With SCAN+rVV10, we obtain for rhombohedral Mg₂ScWS₆ in R3, no. 146 a near-Fermi-level density of states (DOS, window half-width ≈ 0.4 eV) of 0.408 states/eV per atom. Calculations on MoGaAs in P4/nmm with PBEsol yield a volume per atom of 15 Å^3/atom. Calculations on Cs2Sb2SSe3 in P1 with LDA (remark: doubtful: it includes the strain energy of another functional's geometry) yield a heat of formation of -0.7 eV per atom. Calculations on ZrFe4Au in F-43m with LDA yield a magnetic moment per atom of 1.0 μ_B/atom. With MACE-MPA-0 (machine-learned potential), we obtain for orthorhombic ZrPd₃Au₂ in Cmmm, no. 65 (+2% biaxial strain parallel to (001), zero out-of-plane strain) (remark: without LO-TO splitting) a top zone-centre optical mode of 162 cm-1. Calculations on Cs2K2BeBi2 in R-3m with r²SCAN yield a softest optical mode frequency at q = 0 (negative if unstable) of 16.99 cm-1, a directionally averaged lattice thermal conductivity κL at room temperature of 0.365 W/(m K), a phonon thermal conductivity perpendicular to the c-axis at room temperature of 0.359 W/(m K), a c-axis component of the lattice thermal conductivity tensor at room temperature of 0.378 W/(m K) and a lattice thermal conductivity (κxx + κyy + κzz)/3 at room temperature with one isotope per element of 0.366 W/(m K). Calculations on triclinic TlTeH in P1̄, no. 2 (+1.6% biaxial strain parallel to (100)) with rVV10 yield a unit-cell parameter a of 4.548 Å, a unit-cell parameter b of 4.630 Å, a cell length c of 10.07 Å, a ρ of 6.060 g/cm³, an average distance from each atom to its closest neighbor of 2.221 Å and a minimum distance from H to its nearest neighbors of 0.753 Å. Calculations on monoclinic CdSc₂In in C2/m, no. 12 with r²SCAN yield a near-Fermi-level density of states (DOS, window half-width ≈ 0.4 eV) of 0.715 states/eV per atom and a highest Gamma-point phonon wavenumber of the calculated cell of 241.3 cm-1. Calculations on cubic CaGeF₆ in Fm3̄m, no. 225 with r²SCAN yield a volume per atom of 17 Å^3/atom. Calculations on trigonal TiSi₅C₆ in P3m1, no. 156 with PET-MAD-S 1.6 (machine-learned potential) yield an incompressibility of 200 GPa. Calculations on cubic BeO in F4̄3m, no. 216 (at a pressure of 4 GPa) with r²SCAN yield a volume per atom of 7 Å^3/atom. Experiment gives BeO (P63mc) at ambient pressure a volume of 6.90 Å³/atom (diffraction). With r²SCAN, we obtain for trigonal MgCd₂Zn₃Se₆ in P3m1, no. 156 a ρ of 5.031 g/cm³, an average distance from each atom to its closest neighbor of 2.512 Å, a unit-cell parameter a of 4.138 Å, a cell length c of 20.46 Å and a mean Se-site bond distance (CN = 4) of 2.544 Å. With r²SCAN, we obtain for tetragonal Sc₂HfAlN in P4/mmm, no. 123 (in the Sc₂TiAlN lattice) a product of resistivity and electron mean free path along the c direction of 14.61 10⁻¹⁶ Ω m². With r²SCAN, we obtain for tetragonal ordered Li₀.₂₅Na₀.₇₅I in I4̄2m, no. 121 a hole effective mass mh* harmonically averaged over directions of 1.289 mₑ and a highest Gamma-point phonon wavenumber of the calculated cell of 264.2 cm-1. Calculations on Na2CaHfTe4 in P2/m with LDA yield a volume per atom of 28 Å^3/atom. Calculations on hexagonal ordered Mo₂Sn₀.₅Ge₀.₅C in P6̄m2, no. 187 with PBEsol yield an incompressibility of 215 GPa. Calculations on trigonal As₃GaN₄ in P3m1, no. 156 with MACE-MPA-0 (machine-learned potential) yield a softest optical mode frequency at q = 0 (negative if unstable) of -213.8 cm-1. With optB88-vdW, we obtain for orthorhombic PdAg₅ in Cmmm, no. 65 (+2.4% biaxial strain parallel to (100)) a near-Fermi-level density of states (DOS, window half-width ≈ 0.2 eV) of 0.272 states/eV per atom. With r²SCAN, we obtain for rhombohedral BiTlF₆ in R3̄, no. 148 (-1.2% biaxial strain parallel to (101̄0)) a strain energy of 0.488 meV/atom and a half-trace of the in-plane stress tensor (compression negative) of -0.360 GPa. Calculations on Zr5Co in P4/mmm (on the lattice of Ti5Co) with PBEsol yield a softest optical mode frequency at q = 0 (negative if unstable) of 86.66 cm-1. Calculations on orthorhombic NbCo₅ in Cmmm, no. 65 with r2SCAN+rVV10 yield a magnetic moment per atom of 1.1 μ_B/atom. With DD-r2SCANH, we obtain for InSiS3 in P-31m a theoretical minimum vertical band gap of 3.378 eV. Calculations on monoclinic Li₂SnPbBr₆ in Pm, no. 6 with GAM (remark: doubtful: it includes the strain energy of another functional's geometry) yield a heat of formation of -1.2 eV per atom. With HSE06, we obtain for rhombohedral V₂S₃ in R3̄c, no. 167 (at a pressure of 4 GPa) a theoretical bandgap of 0.0 eV.